C15 NaAu2; r²SCAN-L; volume per atom: 20.7 Å3/atom [experiment: volume 20.16 Å³/atom (diffraction)]
OsPtAg(0001) slab (space group R-3m, No. 166), sites: 2; the study of adsorption in the RPA (on RPBE's orbitals and structures); ΔE_RPA(top − best non-top site) for CO: -0.21 eV
Zr2Ir4ZnAl (space group I4/mmm, No. 139); r2SCAN meta-GGA; crystal density: 13.83 g/cc; cohesive energy Ec: 6.46 eV per atom; DOS at EF: 0.287 per eV per atom
ZnSCl2 (space group C2); PBE0; magnetic moment: 0.00 μB per atom
In5RhTe3O18 (space group C2); an optimally tuned hybrid (PBE-based, with a spin-orbit correction); computed direct–fundamental bandgap difference (optimally tuned hybrid functional): 0.07 eV
LiIr2O4 (space group Fd-3m, No. 227); r2SCAN meta-GGA; maximum local moment m_max: 0.26 Bohr magnetons; magnetic polarization J: 0.14 T; spin polarization ratio at the Fermi energy (absolute value): 91 %; min(E_non-FM) − EFM: 12 meV per magnetic atom
Li2SiSe3 (space group Cmc2_1, No. 36); r²SCAN+rVV10; crystal density: 3.38 g/cc; decomposition energy ΔEd (compound minus competing phases): 17 meV atom⁻¹; cohesive energy Ec: 3.67 eV per atom
CuBeO2(201) slab (space group P4_2/mmc, No. 131); r²SCAN+U (remark: may be polar); specific surface energy: 1.48 J/m^2
BiB2Se4 (space group P4/nnc, No. 126); r²SCAN+rVV10; magnetic moment: 0.00 μB per atom
Li2MgNi3O8(01-12) slab (space group R-3m, No. 166), spin polarisation off; r2SCAN meta-GGA; specific surface energy: 1.26 J/m^2
La3InTe2 (space group Cmcm, No. 63); HSE06 hybrid DFT; computed band gap: 0.00 eV
Rb3BAs2 (space group C2/c), (100) surface; r²SCAN+rVV10; specific surface energy: 0.31 J/m^2